Simulation summary

compound  symmetry  system  experiment  theory  remark  ω_max(Γ) [1/cm]
orthorhombic CaS3  Aea2  -  -  r2SCAN  without LO-TO splitting  494
monoclinic Cu2Sn2AsBiSb2  C2  -  -  PBEsol  without LO-TO splitting  265
rhombohedral GaSb  R-3m  -  GaSb (F-43m): highest zone-centre phonon 226 cm⁻¹ (by Raman scattering, on a bulk sample)  PBEsol  without LO-TO splitting  241
orthorhombic TiNbGe  Pmm2  -  -  SevenNet-0 (machine-learned potential)  without LO-TO splitting  278
geikielite (MgTiO3)  R-3  -  highest zone-centre phonon 714 cm⁻¹ (powder, 293 K, Raman spectroscopy)  r2SCAN  without LO-TO splitting  715
rhombohedral S  -  under an applied pressure of 1 GPa  S (R-3) at ambient pressure: highest zone-centre phonon 471 cm⁻¹ (183 K, Raman)  vdW-DF3-opt1  without LO-TO splitting  432
Hf2ZrGa3Al6  Fmmm  at 2 GPa  -  r2SCAN  without LO-TO splitting  351
orthorhombic SrCaPt2Cd  Imm2  -  -  r2SCAN  without LO-TO splitting  179
orthorhombic In3Ga2P3As2  Imm2  +1% equibiaxial strain in (001)  -  PBEsol  without LO-TO splitting  332
tetragonal BaMnGe  P4/nmm  under an applied pressure of 1 GPa  -  SevenNet-l3i5 (machine-learned potential)  doubtful: it relaxed to a cell whose proportions differ from the given one's by over 8%; without LO-TO splitting  241
tetragonal Pb2CdSnTe4  P4mm  -2.4% equibiaxial strain in (110)  -  PET-OMAD-S (machine-learned potential)  without LO-TO splitting  132
MoPt2-type WPt2  -  +1% equibiaxial strain in (001)  -  PBEsol  without LO-TO splitting  191
orthorhombic TaNb3AsN3  Pmm2  -  -  PET-OMat-S (machine-learned potential)  without LO-TO splitting  548
trigonal Li2PbF6  P-31m  -  -  LDA  without LO-TO splitting  526
WMoNiAl  F-43m  -  -  PBEsol  without LO-TO splitting  314
tetragonal Sr2OTe  P4/nmm  -  -  PBEsol  without LO-TO splitting  397
orthorhombic HfNbN  Cmmm  -  -  PET-OMAD-S (machine-learned potential)  without LO-TO splitting  604
trigonal BaTiTa2O8  P-3m1  -  -  r2SCAN  without LO-TO splitting  986
monoclinic Cs3RbPd2Te4  C2  under an applied pressure of 1 GPa  -  PBEsol  without LO-TO splitting  207
ilmenite-type ZnSiO3  R-3  under uniaxial strain of -0.75% in the [1-100] direction  -  MACE-MPA-0 (machine-learned potential)  without LO-TO splitting  752
In2Ga4PAs5  Pmm2  -2.4% uniaxial strain along [001]  -  r2SCAN  without LO-TO splitting  362
ScHfO  P4/nmm  -  -  SevenNet-0 (machine-learned potential)  without LO-TO splitting  436
hexagonal YNi2Zn  P6_3/mmc  -  -  PBEsol  without LO-TO splitting  259
monoclinic Al2NP  Cm  -  -  PET-OMAD-S (machine-learned potential)  without LO-TO splitting  634